In experiments on TiS (P63/mmc), the volume is 15.18 Å³/atom (diffraction). PET-OMAD-S (machine-learned potential) predicts that TiS [P63/mmc] has an average volume per atom of 14.3 Å3/atom.
Measurements on CaTe (Fm-3m) find a volume of 31.93 Å³/atom (diffraction). PBE+rVV10L predicts that B1 calcium telluride has an average volume per atom of 32.1 Å3/atom.
Experiment gives unstrained KTaO3 (Pm-3m) a volume of 12.69 Å³/atom (298 K, diffraction). DFT-PBEsol predicts that perovskite potassium tantalate (biaxial ε_∥ = +2.4%, (001) plane) has an average volume per atom of 13.2 Å3/atom.
As measured, YB2 (P6/mmm) at ambient pressure has a volume of 12.12 Å³/atom (diffraction). DFT-PBEsol gives AlB2-type yttrium diboride [P6/mmm, #191] (under 12 GPa) an average volume per atom of 11.1 Å3/atom.